Crystal  Symmetry  Case  Theory  E_vac − E_VBM [eV]  expt.
Al₃In₂P₅(100) surface  Imm2, no. 44  8.0 Å thick layer  GGA-PBE  5.60  -
CdI2-type GeI₂  -  isolated sheet, N = 2 layers  DFT-LDA  6.18  -
Cd₂Se₃TeZn₂(010) surface  Cm, no. 8  8.4 Å thick layer  PBE+D3  5.53  -
AlAsGa₂Sb₂  -  (010)-oriented film, film thickness ca. 9 Å, Miller indices {100} in the underlying tetragonal lattice, P substitution at the outermost As positions  HSE06@PBE  5.00  -
rutile O₂Ti(001) surface  P4₂/mnm, no. 136  7.4 Å thick layer  revPBE  5.52  ionisation energy 7.36 eV (single crystal, (001) face, photoelectron spectroscopy)
chalcopyrite CuGaTe₂(110) surface  I4̄2d, no. 122  8.5 Å thick layer  RPBE+D3  4.62  -
AlAs  -  (110)-oriented film, ca. 14 Å thick, outermost arsenic exchanged for antimony  GGA-PBE  4.70  -
AlAsGaP(112̄0) surface  P3m1, no. 156  7.9 Å thick layer  GGA-PBEsol  5.45  -